{"compound": "fluorite-type CuAl2", "space_group": "Fm-3m, no. 225", "method": "r2SCAN", "lowest principal value of ρe-ph at 300 K from the r2SCAN functional [micro-ohm cm]": 4.02, "maximum-to-minimum directional resistivity ratio from the r²SCAN functional": 1, "r2SCAN electron-phonon resistivity at 77 K in the Ziman approximation [micro-ohm cm]": 0.36, "temperature coefficient of resistivity (TCR) due to electron-phonon scattering at 300 K [% per K]": 0.405, "τ_Drude (300 K, r2SCAN) [fs]": 18.2, "plasma energy ħω_p (r2SCAN) [eV]": 8.17}
{"compound": "NaTe2O6", "space_group": "C2/m, no. 12", "method": "PBEsol", "high-frequency dielectric constant ε∞": 7.72, "wavenumber of the lowest optical phonon at the Γ point [cm⁻¹]": 48, "maximum zone-center phonon frequency with LO-TO splitting [cm⁻¹]": 706, "ν(Na) for oscillation in unison with its own images [cm⁻¹]": 128}
{"compound": "rhombohedral YOF", "space_group": "R-3m, no. 166", "expt.": "volume = 13.10 Å³/atom (diffraction)", "method": "r²SCAN+D4", "atomic volume [Å^3/atom]": 13}
{"compound": "BaBiO2Cl", "space_group": "Cmcm, no. 63", "expt.": "band gap = 3.71 eV (powder, UV-vis diffuse reflectance)", "method": "HSE06", "calculated VBM–CBM gap [eV]": 4.3}
{"compound": "Na-Tm-Hg-Pb compound Na3TmHg2Pb2", "space_group": "Pn-3m, no. 224", "method": "r2SCAN", "remark": "4f levels left out", "calculated VBM–CBM gap [eV]": 0.0}
{"compound": "silver gold sulfide AgAuS", "space_group": "Cmme, no. 67", "method": "a learned potential, harmonic, on a structure that the potential relaxed and DFT didn't", "frequency of the softest zone-centre optic mode with a machine-learning interatomic potential (negative when imaginary) [cm⁻¹]": 24, "highest zone-centre mode wavenumber from an ML force field neglecting LO/TO splitting [cm⁻¹]": 345, "lowest phonon frequency at cell-doubling wavevectors from a machine-learning potential (negative if imaginary) [cm⁻¹]": -14, "frequency of the most unstable phonon mode with a machine-learned interatomic potential (negative, or 0 if all modes are stable) [cm⁻¹]": -14, "highest phonon wavenumber calculated with a machine-learning force field [cm⁻¹]": 355}
{"compound": "YGe2OBr3", "space_group": "P-3m1, no. 164", "method": "r2SCAN", "enthalpy of formation [eV atom⁻¹]": -1.6}
{"compound": "Mo-Al compound MoAl11", "space_group": "P-31m, no. 162", "method": "r2SCAN", "atomic volume [Å^3/atom]": 16}
{"compound": "double perovskite Sr2ZnWO6", "space_group": "P21/c, no. 14", "method": "r2SCAN", "magnetization M [Bohr magnetons per atom]": 0.0}
{"compound": "KRhGeO4", "space_group": "Pnma", "method": "r2SCAN", "crystallographic density Dx [g cm⁻³]": 4.75, "formation energy with respect to competing phases [meV/atom]": -19, "cohesive energy (E_coh) [eV atom⁻¹]": 4.67}
{"compound": "RbICl2", "space_group": "R-3m, no. 166", "method": "G0W0 with spin-orbit coupling", "calculated VBM–CBM gap [eV]": 4.5}
{"compound": "AgSeF5", "space_group": "P4, no. 75", "method": "HSE06", "calculated VBM–CBM gap [eV]": 4.2}
{"compound": "SbBO3", "space_group": "R3c, no. 161", "method": "HSE06", "calculated VBM–CBM gap [eV]": 4.7}
{"compound": "AlNH2", "space_group": "P3m1, no. 156", "method": "HSE06", "calculated VBM–CBM gap [eV]": 5.8}
{"compound": "PbSnTe2", "space_group": "R-3m", "method": "HSE06", "calculated minimum direct energy gap [eV]": 0.66}
{"compound": "skutterudite LaOs4P12", "method": "PBEsol", "average linear CTE at 300 K from full quasi-harmonic PBEsol calculations [×10⁻⁶ K⁻¹]": 6.2, "PBEsol thermal expansion mode cancellation ratio −α_neg/α_pos at 300 K [%]": 0.0}